DFT results

compound; symmetry; system; theory; remark; result; observed
BaHfPt2; Amm2; -; PET-OMAD-S (machine-learned potential); without LO-TO splitting; highest-frequency Γ mode without LO–TO splitting 150 cm^-1; -
KSrI3; P4/mbm; -; PET-OMAD-S (machine-learned potential); -; B_0 15 GPa; -
15R-ZnS; R3m; under 6 GPa pressure; PBEsol; without LO-TO splitting; highest-frequency Γ mode without LO–TO splitting 368 cm^-1; ZnS (F-43m) at ambient pressure: highest zone-centre phonon 277 cm⁻¹ (Raman scattering at room temperature)
Gd2CuO4; I4/mmm; -; PBEsol; doubtful; "average DOS within approximately ±0.2 eV of the Fermi level 0.111 states/eV per atom; spin polarization near the Fermi level 14.37 %"; -
TiO2-II; Pbcn; +1.6% uniaxial strain along [001]; PBEsol; -; static k value 76.5; unstrained TiO2 (tetragonal): static permittivity 100 (at 1 MHz)
monoclinic CoGe; C2/m; -; PBE; doubtful: it includes the strain energy of another functional's geometry; ΔE_f -0.18 eV/atom; -
3R-MoS2; -; (0001) in-plane biaxial strain of -1%; PBE+D3(BJ); -; calculated lowest direct band-gap energy E_dir 1.895 eV; -
ordered Ge0.5Sn0.5S0.5Se0.5; R3m; (0001) in-plane biaxial strain of +1%; LDA; -; calculated lowest direct band-gap energy E_dir 0.178 eV; -
ordered LiTa0.5Nb0.5O3; R-3; -; SevenNet-l3i5 (machine-learned potential); -; B_0 138 GPa; -
Fe2Co3Ag3; P4mm; under uniaxial strain of -0.75% in the [001] direction; PET-OMat-S (machine-learned potential); -; V/N 13.9 Å^3/atom; -
Ti2V2Si3Hf; Pm; -; PBE; -; "density 6.379 g cm⁻³; average nearest-neighbor distance ⟨d_NN⟩ 2.540 Å; lattice parameter a 5.192 Å; b 4.351 Å; cell parameter along the c axis 5.316 Å; conventional unit cell angle β 93.78 °"; -
ordered Ga0.75Al0.25As; P3m1; under uniaxial strain of -0.75% in the [0001] direction; GFN1-xTB (tight binding); without LO-TO splitting; highest-frequency Γ mode without LO–TO splitting 334 cm^-1; -
TiSiC2; R3m; -; GLLB-SC; -; calculated lowest direct band-gap energy E_dir 2.498 eV; -
NaTaS3; R3c; -; SevenNet-0+D3(BJ) (machine-learned potential); -; V/N 21.1 Å^3/atom; -
ZnSiSb2; P3m1; -; LDA; -; "average DOS within approximately ±0.2 eV of the Fermi level 0.309 states/eV per atom; mean Fermi speed 3.909 10⁵ m/s"; -
TiWO5; Amm2; -; PBEsol; -; average DOS within approximately ±0.2 eV of the Fermi level 0.088 states/eV per atom; -
ordered Mg0.5Zn0.5O; P3m1; (0001) in-plane biaxial strain of +2.4%; PET-OMAD-S (machine-learned potential); -; V/N 12.0 Å^3/atom; -
MoO2; -; 2D slab; revPBE; -; conduction band minimum below the vacuum level 5.74 eV; -
ordered Sn0.2Si0.8C; I-4; -; PET-OMat-S (machine-learned potential); -; "Voigt–Reuss–Hill shear modulus 154.9 GPa; Hill-averaged Young's modulus 363.8 GPa; C11 361.7 GPa; C12 80.24 GPa; C13 114.2 GPa; C33 335.5 GPa"; -
CuAl5S8; F-43m; -; PBE; -; wavenumber of the lowest-lying optical phonon at the Brillouin zone centre (negative if imaginary) 116.7 cm^-1; -
ordered AlP0.25As0.5Sb0.25; I-42m; -; PBE; -; "C33 100.4 GPa; C44 50.10 GPa; Poisson's ratio ν_H in the Hill approximation 0.247; Vickers hardness predicted by an empirical model 5.918 GPa; longitudinal acoustic velocity (polycrystalline average) 5.783 km s⁻¹; polycrystalline shear wave velocity 3.350 km s⁻¹"; -
Fe3TeO6; R-3; -; PBE+U; -; "lattice parameter a 8.772 Å; cell parameter along the c axis 10.87 Å"; -
ordered InTe0.5Se0.5; R3m; -; PBE+D3(BJ); -; V/N 32.1 Å^3/atom; -
ordered CdTe0.5S0.5; P4/mmm; -; rev-vdW-DF2; -; ΔE_f -0.38 eV/atom; -
B2NP; R3m; -; PET-OMat-S (machine-learned potential); -; ΔE_f -0.31 eV/atom; -
AgO4I; I-42m; (001) in-plane biaxial strain of +1%; vdW-DF-C09; -; V/N 15.5 Å^3/atom; unstrained AgO4I (I41/a): volume 14.51 Å³/atom (diffraction)
PdCuIn; P3m1; -; r²SCAN; -; average DOS within approximately ±0.2 eV of the Fermi level 0.329 states/eV per atom; -
wurtzite GaP; P63mc; +0.5% uniaxial strain along [11-20]; SevenNet-0+D3(BJ) (machine-learned potential); -; V/N 20.2 Å^3/atom; unstrained GaP (F-43m): volume 20.24 Å³/atom (diffraction)
K4BiSbO5; Amm2; -; PBE; -; ΔE_f -1.32 eV/atom; -
ordered AlP0.6As0.4; R3m; -; PBE; -; B_0 76 GPa; -
Y2NiMnO6; P-6m2; -; PBE; -; "density 5.163 g cm⁻³; average nearest-neighbor distance ⟨d_NN⟩ 1.974 Å; lattice parameter a 3.560 Å; cell parameter along the c axis 11.35 Å; avg. NN distance at the Ni site (5 neighbors) 1.973 Å"; -
VSnS4; C2/m; -; LDA; -; magnetic moment per atom 0.05 Bohr magnetons per atom; -